Pr4NS3Cl3 (P63mc): calculated and measured properties

Volume: calculated: r²SCAN 24.17 Å³/atom | experiment: 23.27 Å³/atom (diffraction)